B2 ScMg
functional: r2SCAN
V/N: 23.3 Å³ per atom

β-tin Si (I41/amd)
functional: PW91
V/N: 15.5 Å³ per atom
experimental value: Si (Fd-3m): volume = 20.02 Å³/atom (diffraction)

ordered Ga0.75Al0.25Sb (R3m)
functional: LDA
V/N: 27.8 Å³ per atom

As2 Cd1 (I4_122), -2.4% biaxial strain in the (001) plane
functional: PET-OMat-S (machine-learned potential)
V/N: 25.9 Å³ per atom

half-Heusler ScNiSb, -2.4% uniaxial strain along [001]
functional: PET-OMat-S+D3(BJ) (machine-learned potential)
V/N: 18.0 Å³ per atom

Cu3 Ni1 (Pmmm)
functional: SevenNet-l3i5 (machine-learned potential)
V/N: 11.5 Å³ per atom

B20 PtGa
functional: LDA
V/N: 14.4 Å³ per atom

CaPd2Ge2 (I4/mmm)
functional: PBEsol
V/N: 18.4 Å³ per atom

rhombohedral LaAlO3 (R-3c), +1% biaxial strain in the (0001) plane
functional: PBEsol
V/N: 11.0 Å³ per atom
experimental value: unstrained LaAlO3 (R-3c): volume = 11.05 Å³/atom (diffraction)

As1 Ga1, -3% biaxial strain in the (001) plane
functional: GFN1-xTB (tight binding)
V/N: 23.3 Å³ per atom
experimental value: unstrained As1 Ga1 (F-43m): volume = 22.59 Å³/atom (diffraction)

ordered AlP0.5As0.5 (P3m1)
functional: PBE
V/N: 22.2 Å³ per atom

B1 PbS
functional: LDA
V/N: 24.9 Å³ per atom
experimental value: volume = 26.15 Å³/atom (diffraction)

rock-salt CsCl (Fm-3m)
functional: PET-OMAD-S (machine-learned potential)
V/N: 40.9 Å³ per atom
experimental value: volume = 43.24 Å³/atom (diffraction)

Ag
functional: r2SCAN
V/N: 17.3 Å³ per atom
experimental value: volume = 17.05 Å³/atom (293 K, diffraction)

Al1 In2 N3 (P-3m1)
functional: MACE-MPA-0 (machine-learned potential)
V/N: 11.5 Å³ per atom

Al1 As1, -1.6% biaxial strain in the (110) plane
functional: PET-OMat-S (machine-learned potential)
V/N: 23.0 Å³ per atom
experimental value: unstrained Al1 As1 (F-43m): volume = 22.67 Å³/atom (diffraction)